Simulation summary

According to GGA-PBEsol, a slab model of the (110) surface of RuAl (thickness t ≈ 11 Å) has an E_vac − EF of 4.81 eV.
At the WC level, a slab model of the (111) surface of NiTi₂ (thickness t ≈ 10 Å) shows an E_vac − EF of 3.00 eV.
At the rev-vdW-DF2 level, a sheet of Sb3GaSe4Te2 (Cm) (2 layers) (remark: doubtful) shows an E_vac − EF of 4.98 eV.
According to GGA-PBE, ordered Ta₀.₅Nb₀.₅As₀.₅P₀.₅ (010) (Imm2) (5.1 Å thick film) has an E_vac − EF of 4.43 eV.
According to DFT-LDA, a 2D form of GeSSe (P3m1) (1-layer) (remark: doubtful) has an E_vac − EF of 6.05 eV.
At the GGA-PBE level, the (100) surface of Ta2NbC3 (C2/m) (6.7 Å film) shows an E_vac − EF of 3.28 eV.
According to GGA-PBEsol, Hf₂Pd (100) (I4/mmm) (8.2 Å thick film) has an E_vac − EF of 3.76 eV.
At the GGA-PBEsol level, CaN₂ (100) (I4/mmm) (8.9 Å thick film) shows an E_vac − EF of 2.59 eV.
According to GGA-PBE, a slab model of the (110) surface of YCu (t ≈ 7 Å, outermost Y atoms replaced with Sc) has an E_vac − EF of 3.45 eV.
At the GGA-PBEsol level, the (11-20) surface of ScCu2N2I (P-6m2) (9.7 Å film) shows an E_vac − EF of 4.38 eV.
At the r²SCAN level, TaAl (112̄0) (R3̄m) (8.8 Å thick film) shows an E_vac − EF of 3.78 eV.
At the GGA-PBEsol level, the (010) surface of Ni2GeSi (P21/m) (5.1 Å film) shows an E_vac − EF of 4.60 eV.
At the r²SCAN level, a slab model of the (001) surface of NiSi (t ≈ 11 Å, outermost Si atoms replaced with Ge) shows an E_vac − EF of 4.63 eV.
According to GGA-PBEsol, TaPbSe₂ (112̄0) (P6̄m2) (7.0 Å thick film) has an E_vac − EF of 4.37 eV.
At the r²SCAN level, a slab model of the (111) surface of AuGa₂ (t ≈ 7 Å, outermost Ga atoms replaced with Ge) shows an E_vac − EF of 4.63 eV.
At the GGA-PBEsol level, orthorhombic NiGe (100) (5.4 Å thick film) shows an E_vac − EF of 4.52 eV.
At the GGA-PBE level, a (100) film of AgAl3 (about 10 Å thick ({111} on the underlying cubic axes), with Sn for the outermost Al) shows an E_vac − EF of 4.00 eV.
At the GGA-PBE level, a slab model of the (112̄0) surface of PdAu (approx. thickness: 7 Å, orientation: {110} (parent cubic basis), substitution: Pt for outermost Pd) shows an E_vac − EF of 5.07 eV.
At the GGA-PBEsol level, a Ta atom occupying a Mo lattice site (TaMo) in a sheet of ordered W₀.₅Mo₀.₅Te₂ (doped with 16.7% tantalum) shows an E_vac − EF of 4.62 eV.
According to GGA-PBEsol, the (110) surface of TiVMnFe (P4mm) (8.1 Å film) (remark: doubtful) has an E_vac − EF of 4.65 eV.
According to r²SCAN, a (100) film of TiSi (about 11 Å thick) has an E_vac − EF of 3.84 eV.
According to rev-vdW-DF2, a slab model of the (001) surface of ThSb (t ≈ 13 Å, outermost Sb atoms replaced with As) has an E_vac − EF of 3.38 eV.
At the GGA-PBEsol level, Ta₂NbN₃ (010) (Imm2) (4.5 Å thick film) shows an E_vac − EF of 4.29 eV.
When the (0001) surface of Ti (P63/mmc) is measured, the work function is 4.45 eV (hcp, (0001) face). According to GGA-PBEsol, the (0001) surface of alpha-Ti (P63/mmc) (13.7 Å film) has an E_vac − EF of 4.51 eV.
Measurements on BaFe2As2 (122-type iron arsenide, I4/mmm) find a work function of 1.8 eV ((001) face, photoemission spectroscopy). At the GGA-PBE level, tetragonal BaFe₂As₂ (101) (11.4 Å thick film) (remark: doubtful) shows an E_vac − EF of 4.10 eV.
According to DFT-LDA, B20 MnSi (001) (6.7 Å thick film) has an E_vac − EF of 4.61 eV.
At the GGA-PBEsol level, CoNi₂Si₆ (110) (Immm) (6.2 Å thick film) shows an E_vac − EF of 4.94 eV.
According to GGA-PBE, NbMn (010) (Cmmm) (11.3 Å thick film) has an E_vac − EF of 4.40 eV.
According to DFT-LDA, Si₂CGe (112̄0) (R3m) (8.4 Å thick film) has an E_vac − EF of 4.55 eV.
At the GGA-PBE level, CoNiSi (100) (Pmn2₁) (7.4 Å thick film) shows an E_vac − EF of 4.89 eV.
According to GGA-PBEsol, PbLi₂Sn (110) (Fm3̄m) (5.0 Å thick film) has an E_vac − EF of 3.33 eV.
At the GGA-PBEsol level, a slab model of the (110) surface of HgS (t ≈ 12 Å, outermost S atoms replaced with Te) shows an E_vac − EF of 4.63 eV.